Crystal & Space group & Case & expt. & Theory & Remark & Highest optical phonon frequency at Γ [1/cm] \\
\hline
In6PN4Sb & P3m1 & - & - & DFT (r2SCAN) & without LO-TO splitting & 561 \\
Sc4IrAu & P4/mmm & - & - & DFT (r2SCAN) & doubtful; without LO-TO splitting & 256 \\
tetragonal TiSi4C5 & I-4m2, tetragonal & - & - & DFT (r2SCAN) & without LO-TO splitting & 900 \\
tetragonal Zn5Se4Te & I-4m2, tetragonal & (100) in-plane biaxial strain of +2%, no out-of-plane cell relaxation & - & Stillinger-Weber (force field) & without LO-TO splitting & 318 \\
MgZn3SSe3 & Pmm2 & - & - & DFT-PBEsol & without LO-TO splitting & 308 \\
tetragonal AgPtNaGe2 & I-4m2, tetragonal & - & - & hybrid DFT (HSE06) & without LO-TO splitting & 228 \\
cubic perovskite rubidium magnesium chloride & - & -0.5% biaxial strain parallel to (110) & - & PET-OMAD-S+D3(BJ) (machine-learned potential) & without LO-TO splitting & 321 \\
orthorhombic Pb2SiS4 (lead thiosilicate) & Ama2, orthorhombic & - & - & PET-OMAD-S (machine-learned potential) & without LO-TO splitting & 501 \\
rhombohedral KClF2 & R-3m, rhombohedral & - & - & r2SCAN+D4 & without LO-TO splitting & 463 \\
tetragonal BaO2 & I4/mmm & -0.75% uniaxial strain along [001] & unstrained BaO2 (I4/mmm): highest zone-centre phonon = 843 cm⁻¹ (powder, Raman) & DFT (r2SCAN) & without LO-TO splitting & 915 \\
Ti3RuAl3Sn2 & P-62m & - & - & MACE-MPA-0 (machine-learned potential) & without LO-TO splitting & 333 \\
trigonal Sn2CuNiCo & P3m1, trigonal & +2% biaxial strain parallel to (11-20) & - & hybrid DFT (HSE06) & without LO-TO splitting & 262 \\
rhombohedral tungsten disulfide & - & +3.6% shear, axes [11-20] and [1-100] & unstrained WS2 (P63/mmc): highest zone-centre phonon = 438.3 cm⁻¹ (powder, 300 K, infrared reflectance) & rVV10 & without LO-TO splitting & 412 \\
tetragonal Ni2SrAs2 & I4/mmm, tetragonal & (100) in-plane biaxial strain of +3%, no out-of-plane cell relaxation & - & DFT (r2SCAN) & without LO-TO splitting & 237 \\
CrAl & Pm-3m & - & - & DFT (LDA) & not the ground state; without LO-TO splitting & 339 \\
ε-InAu3 & - & - & - & DFT (r2SCAN) & without LO-TO splitting & 153 \\
orthorhombic ZnBaOTe & Cmcm, orthorhombic & - & - & PET-MAD-S 1.6+D3(BJ) (machine-learned potential) & without LO-TO splitting & 581 \\
rhombohedral Cd4HgSeTe4 & R3m, rhombohedral & - & - & DFT-PBEsol & without LO-TO splitting & 180 \\
monoclinic SnBe2GeP2As2 & C2, monoclinic & - & - & DFT-PBEsol & without LO-TO splitting & 585 \\
orthorhombic Ag3As (silver arsenide) & Pmmn, orthorhombic & - & - & hybrid DFT (HSE06) & without LO-TO splitting & 145 \\
orthorhombic Ga2In2Mg4SrBa & Amm2, orthorhombic & - & - & hybrid DFT (HSE06) & without LO-TO splitting & 228 \\
triclinic BiMgSbF12 & P1, triclinic & - & - & r2SCAN+D3(BJ) & without LO-TO splitting & 693 \\
cubic LiTaF6 (lithium hexafluorotantalate) & Fm-3m, cubic & - & - & DFT-PBEsol & without LO-TO splitting & 699 \\
Mg2AlGa3O8 & R-3m & +4.5% shear strain between [11-20] and [1-100] & - & DFT (r2SCAN) & without LO-TO splitting & 719 \\